Simulation summary

evGW@r2SCAN predicts that Mg at the Be position in CdBeSe2 [I-42d] (1/8 substitution) has a theoretical maximum bandgap in the neighbourhood of the Fermi energy of 2.913 eV and a theoretical gap between the highest occupied and lowest unoccupied levels of 2.913 eV. rev-vdW-DF2 predicts that the (10-10) surface of La4AsTe3 [R-3m] (6.4-Å-thick slab) has a density of states within about 0.2 eV of the Fermi energy of 0.796 states/eV per atom. r2SCAN gives the (100) surface of Co4Ni8Cu [C2/m] (7.7 Å film) an E_surf of 2.66 J m⁻². r2SCAN gives a neutral vacant Nb site (site 2 of 2) in VWNb2S8 [Pmm2] (24-atom host supercell) (remark: doubtful: the cell, or its vacuum, may be too small for this result) a spin polarisation near the Fermi level of -17.89 %. TM gives InCuPtHf [F-43m] a density of states within about 0.2 eV of the Fermi energy of 0.366 states/eV per atom and an average Fermi velocity of 4.598 10⁵ m/s. r2SCAN predicts that Nb substituting for Mg in Mg2Si [Fm-3m] (3.85% Nb) (remark: doubtful: the moment doesn't fit the electron count, so bands are partly filled on this k-mesh) has a total spin magnetic moment of the cell of 2.253 μB and a largest single-site spin moment (m_max) of 1.109 μB. TASK gives a (010) film of InBi (about 8 Å thick (on the ordered crystal's own axes), with Ga for the outermost In) (remark: doubtful: the run may have ended in a false, metastable or unconverged electronic or spin state) a density of states within about 0.2 eV of the Fermi energy of 0.484 states/eV per atom. HSE06 gives ordered Ba0.75Ca0.25Se [Cmmm] (remark: doubtful) an average electron effective mass of 0.41 mₑ. TASK predicts that Al3AsSb2 [I-4m2] has a hole eff. mass (directional harmonic avg.) of 0.256 mₑ. N12 gives neutral antisite Mn on the Ni sublattice in Ni4FeMn5 [P4/m] (30-atom host supercell) (remark: doubtful: the cells may differ in a second way, such as a distortion that only some of them made, so their differences needn't come from the stated change) a density of states within about 0.4 eV of the Fermi energy of 1.076 states/eV per atom and a spin polarisation near the Fermi level of -12.12 %. PBEsol gives a (001)-cut slab of Al3Mn4 (approximately 10 Å thick, {100} in cubic notation, with indium replacing the outermost aluminum) a mean nearest-neighbour distance of 2.495 Å, a thickness between the outermost atoms of 9.518 Å and a substituent–host NN distance in the slab of 2.818 Å. r2SCAN gives neutral antisite Mg on the Ag sublattice (8-fold site) in AlAg4Mg3 [R-3m] (32-atom host supercell) a density of states within about 0.4 eV of the Fermi energy of 0.242 states/eV per atom. PBEsol predicts that In substituting for Ga in CsGaS3 [P21/c] (1 in 8) has an energy of substitution of 0.65 eV. r2SCAN gives vanadium at the Ti position in a sheet of TiHfSSe3 (1/6 substitution) a WF of 5.87 eV. LDA predicts that Ge3SeTe2 [P3m1] has an average electron effective mass of 0.28 mₑ. In the lab, Ta (Im-3m) shows a band gap of 0 eV (a metal, no gap). HSE06 gives Ta [P63/mmc] a theoretical energy gap of 0.00 eV. r2SCAN predicts that the (11-20) surface of Al4Ag3 [R-3m] (4.4-Å-thick slab) (remark: doubtful: the cells may differ in a second way, such as a distortion that only some of them made, so their differences needn't come from the stated change) has an E_surf of 0.97 J m⁻². r2SCAN gives GaKH [C2/m] (remark: doubtful) a mean nearest-neighbour distance of 2.057 Å. PBEsol gives Ta substituting for Ga in Cr2GaC MAX phase [P63/mmc] (1 in 8) an energy of substitution of 0.46 eV. HSE12s gives the (1 1 0) surface of Ag2GeS2Se [Cmc21] (18.0-Å-thick slab) a theoretical direct band gap of 1.965 eV. r2SCAN gives Ir at the Fe position in FeLa2LiO6 [R-3] (1/4 substitution) (remark: not the ground state) an energy of substitution of 2.16 eV. r2SCAN gives the (11-20) surface of TiTaSi2 [R-3m] (7.1-Å-thick slab) an E_surf of 1.93 J m⁻². r2SCAN+D3(BJ) gives Pt3TiS3Te3Se2 [Cm] a density of states within about 0.4 eV of the Fermi energy of 0.195 states/eV per atom and a ΔH_mix relative to TiPt3S3Se5 (Cm) and TiPt3S3Te5 (Cm) of 5.223 meV/atom. r2SCAN gives Si substituting for Ga (site 1 of 2) in Ga2AlN3 [P31m] (1 in 12) a unit-cell parameter a of 5.465 Å, a unit-cell edge length c of 5.129 Å, an average bond length at the dopant site (4 nearest neighbors) of 1.779 Å and a volume change per atom of 0.037 %.